Simulation summary

formula & symmetry & method & net moment [μB per atom] & measured \\
\hline
HfTa$_{2}$V$_{6}$ & P-3m1, No. 164 & DFT-PBE & 0.0 & - \\
Cu$_{2}$ZnCl$_{4}$ & I-42m, No. 121 & r²SCAN+rVV10 & 0.0 & - \\
Cs2ThF6 & P-3m1 & DFT (r2SCAN) & 0.0 & - \\
CaHfO3 & R3c & DFT (r2SCAN) & 0.0 & - \\
CsPt$_{2}$ & Fd-3m, No. 227 & DFT-PBE & 0.0 & - \\
Sr2Br3 & P63mc & HSEsol & 0.0 & - \\
CsFeNiAs2 & Pmma & DFT (r2SCAN) & 0.0 & - \\
NaV2O3 & Cmc21 & r²SCAN+U & 0.0 & - \\
CsCu$_{2}$Cl$_{3}$ & Cmcm, No. 63 & DFT-PBE & 0.0 & - \\
Sr$_{2}$Pb & Fm-3m, No. 225 & r²SCAN+rVV10 & 0.0 & - \\
LaCuZnP$_{2}$ & P3m1, No. 156 & r²SCAN+rVV10 & 0.0 & - \\
O3-NaFeO$_{2}$ & - & DFT-PBE & 0.0 & saturation moment per atom = 1.25 μB (in a saturating field, pulsed-field magnetization to 25 T) \\
MnAl$_{3}$ & Pm-3m, No. 221 & DFT (r2SCAN) & 0.0 & - \\
Rb$_{4}$Ra$_{2}$SnAs$_{4}$ & Cc, No. 9 & r²SCAN+rVV10 & 0.0 & - \\
BaCa2Br6 & Pnma & r²SCAN+rVV10 & 0.0 & - \\
SiClF$_{3}$ & R3m, No. 160 & r²SCAN+D4 & 0.0 & - \\